[PBEsol] indium arsenide, -3% biaxial strain in the (001) plane, other dimensions held (remark: doubtful: the smearing may have much effect on the result): lowest optical phonon at the zone centre (negative if imaginary) = 225.1 cm⁻¹
[PET-MAD-S 1.6+D3(BJ) (machine-learned potential)] Zn6MgSe7 (R3m): lowest optical phonon at the zone centre (negative if imaginary) = 26.88 cm⁻¹
[PBE] AgNaTe (Pnma), at 8 GPa: hole mass (harmonic mean over directions) = 0.246 m_e
[PET-OMat-S+D3(BJ) (machine-learned potential)] tungsten disulfide (P63/mmc), +2% biaxial strain in the (0001) plane (remark: without LO-TO splitting): highest zone-center phonon frequency = 430 cm-1; vs observed: WS2 (P63/mmc): highest zone-centre phonon = 438 cm⁻¹ (at 300 K, by infrared reflectance, on a pressed pellet)
[SevenNet-0 (machine-learned potential)] SnNbCa2O6 (P4/mmm) (remark: without LO-TO splitting): highest zone-center phonon frequency = 707 cm-1
[WC] InAl2SbAs2 (Imm2): calculated band gap = 0.2 eV
[PBEsol] Sr2CeWS6 (P4/mmm), at 2 GPa: volume = 24 Å³/atom
[HSE06] GeSi3 (P-6m2), +1.5% biaxial strain in the (11-20) plane: calculated band gap = 0.8 eV
[LDA] V3Al3N8 (P-6), +2.25% shear strain between [1-100] and [0001] (remark: doubtful): density of states within about 0.4 eV of the Fermi level = 0.166 states/eV per atom
[r2SCAN] GaCa2SbO6 (P4/mmm): formation energy = -2.4 eV/atom
[PBE] Ru6LaLuSi4 (P6/mmm), at 1.5 GPa: density of states within about 0.4 eV of the Fermi level = 0.846 states/eV per atom
[LDA] NiCo2VSi2 (P21/m): density of states within about 0.4 eV of the Fermi level = 0.877 states/eV per atom
[PBE+D3(BJ)] Ta2SnS6 (C2/m): density = 6.265 g/cm³, mean distance to the nearest neighbour = 2.502 Å, lattice constant a = 11.42 Å, lattice constant b = 3.218 Å, lattice constant c = 10.20 Å, β of the conventional cell = 107.8 °
[PET-MAD-S 1.6 (machine-learned potential)] InGaN2 (P3m1), at 8 GPa (remark: without LO-TO splitting): highest zone-center phonon frequency = 701 cm-1
[PET-OMat-S (machine-learned potential)] Ga5InP3As3 (Cm), -2.25% biaxial strain in the (001) plane: volume = 23 Å³/atom
[PBE] AlGaN2 (P3m1), -2.4% biaxial strain in the (0001) plane: lattice constant a = 3.096 Å, lattice constant c = 15.59 Å, density = 4.800 g/cm³, mean distance to the nearest neighbour = 1.903 Å, shortest distance from Ga to its first shell of neighbours = 1.921 Å, longest distance from Ga to its first shell of neighbours = 1.976 Å